{"formula": "Ag5CrBr8", "sg": "Cmmm", "xc": "HSE06 hybrid DFT", "sizes of the largest moments within atomic spheres (Cr) [μB]": 2.97}
{"formula": "triclinic perovskite BiNiO3", "xc": "HSE06 hybrid DFT", "sizes of the largest moments within atomic spheres (Ni) [μB]": 1.69, "measured": "ordered moment 1.76 μB (for Ni, 5 K, neutron powder diffraction)"}
{"formula": "TlCdCoCl5", "sg": "C2/c", "xc": "HSE06 hybrid DFT", "sizes of the largest moments within atomic spheres (Co) [μB]": 2.60}
{"formula": "Mn6OF11", "sg": "Amm2", "xc": "HSE06 hybrid DFT", "sizes of the largest moments within atomic spheres (Mn) [μB]": 4.25, "sizes of the largest moments within atomic spheres (O) [μB]": 0.15}
{"formula": "NaNiAl3Cl12", "sg": "P21/c", "xc": "HSE06 hybrid DFT", "sizes of the largest moments within atomic spheres (Ni) [μB]": 1.69}
{"formula": "RbCdNiCl6", "sg": "C2", "xc": "HSE06 hybrid DFT", "sizes of the largest moments within atomic spheres (Ni) [μB]": 1.07}
{"formula": "KCo(CO3)(PO4)", "sg": "P-1", "xc": "HSE06 hybrid DFT", "sizes of the largest moments within atomic spheres (Co) [μB]": 1.13}
{"formula": "PbTiF5", "sg": "C2/c", "xc": "HSE06 hybrid DFT", "sizes of the largest moments within atomic spheres (Ti) [μB]": 0.70}